Computed values

We ran r²SCAN on Co5Pd2Ni5 (C2/m, No. 12) and found that its average volume per atom is 11.4 Å³/atom.

When PbSn4HgSe6 (P2/m, No. 10) (under biaxial strain of +2% in the (010) plane) is calculated with r²SCAN, the average volume per atom is 27.6 Å³/atom.

We ran PBEsol on EuPd5 (P6/mmm, No. 191) (under biaxial strain of -0.5% in the (0001) plane) and found that its average volume per atom is 17.6 Å³/atom.

We ran MACE-MPA-0 (machine-learned potential) on LaAu2Cd2 (I4/mmm, No. 139) and found that its average volume per atom is 24.1 Å³/atom.

In the lab, V (Im-3m) shows a volume of 13.88 Å³/atom (diffraction). We ran SevenNet-l3i5 (machine-learned potential) on V (Pm-3n) and found that its average volume per atom is 13.5 Å³/atom.

We ran PBEsol+D3(BJ) on Ba2PBr (R-3m, No. 166) and found that its average volume per atom is 34.1 Å³/atom.

When Rh2Ga2Sn (P-3m1) is calculated with LDA, the average volume per atom is 16.4 Å³/atom.

We ran EAM (force field) on CoPtPdNi5 (P4/mmm) (+1% uniaxial strain along [110]) and found that its average volume per atom is 11.9 Å³/atom.

In experiments on unstrained UAu2 (P-3m1), the volume is 20.30 Å³/atom (diffraction). We ran HSE06 on UAu2 (Cmmm, No. 65) (under biaxial strain of +1% in the (001) plane) and found that its average volume per atom is 21.2 Å³/atom.

We ran PET-MAD-S 1.6 (machine-learned potential) on Zn3Cd3Se5Te (C2/m, No. 12) and found that its average volume per atom is 22.4 Å³/atom.

Measurements on KSnSb (P63mc) find a volume of 35.89 Å³/atom (diffraction). When KSnSb (P63mc) is calculated with r²SCAN, the average volume per atom is 36.9 Å³/atom.

As measured, GeI4 (Pa-3) at ambient pressure has a volume of 42.02 Å³/atom (diffraction). When GeI4 (I-42m, No. 121) (at a pressure of 6 GPa) is calculated with r²SCAN+D3(BJ), the average volume per atom is 32.4 Å³/atom.

When Cu2CoGeTe4 (I-42m) is calculated with PET-OMat-S (machine-learned potential) (remark: not the ground state), the average volume per atom is 26.7 Å³/atom.

We ran MEAM (force field) on MnFeCo6 (I4/mmm, No. 139) and found that its average volume per atom is 11.3 Å³/atom.

When HgGaSbS (R3m, No. 160) is calculated with PBEsol+D3(BJ), the average volume per atom is 26.1 Å³/atom.

When MgPb3Se4 (P-43m, No. 215) is calculated with WC, the average volume per atom is 35.4 Å³/atom.

We ran HSE06 on TaCo2Al5 (I4/mmm, No. 139) (at a pressure of 6 GPa) and found that its average volume per atom is 13.0 Å³/atom.

We ran HSE06 on AuHg2GaTe4 (I-4, No. 82) and found that its average volume per atom is 32.7 Å³/atom.

We ran PBEsol on CdSn2Se3 (Immm, No. 71) and found that its average volume per atom is 25.1 Å³/atom.

We ran PBEsol on In2B2P3Sb (R3m, No. 160) and found that its average volume per atom is 19.8 Å³/atom.

When ordered Cs0.5Rb0.5LiS0.5Se0.5 (Amm2, No. 38) is calculated with HSE06, the average volume per atom is 35.7 Å³/atom.

We ran PBEsol on Be2Mg5S4Se3 (R3m, No. 160) and found that its average volume per atom is 21.4 Å³/atom.

When AgCuAu2Sn2 (Immm, No. 71) (+2% [100] uniaxial strain) is calculated with r²SCAN, the average volume per atom is 19.3 Å³/atom.

We ran HSEsol on B20 PtAl (P2_13, No. 198) (+1.5% [110] uniaxial strain) and found that its average volume per atom is 14.3 Å³/atom.

We ran EAM (force field) on FeCo8 (I4/mmm) (+2% uniaxial strain along [100]) and found that its average volume per atom is 11.3 Å³/atom.

When unstrained Nb5Ni (Fd-3m) is measured, the volume is 16.44 Å³/atom (diffraction). We ran MACE-MPA-0 (machine-learned potential) on Nb5Ni (Cmmm, No. 65) (+2% [001] uniaxial strain) and found that its average volume per atom is 17.1 Å³/atom.

When ordered GaP0.25As0.75 (Amm2, No. 38) is calculated with optB88-vdW, the average volume per atom is 23.4 Å³/atom.

We ran PBEsol on W4Ag (I4/m) and found that its average volume per atom is 15.9 Å³/atom.

When H4CuO2F2 (C2/m, No. 12) is calculated with rev-vdW-DF2, the average volume per atom is 8.5 Å³/atom.

We ran r²SCAN on Mo4Rh8Co3Ni (Cm, No. 8) (under biaxial strain of +2% in the (010) plane) (remark: doubtful) and found that its average volume per atom is 13.7 Å³/atom.

When ordered Mg0.5Cd0.5BeS2 (P3m1, No. 156) is calculated with WC, the average volume per atom is 18.6 Å³/atom.

We ran r²SCAN on PbSn2Zn2Te5 (I4mm, No. 107) and found that its average volume per atom is 29.7 Å³/atom.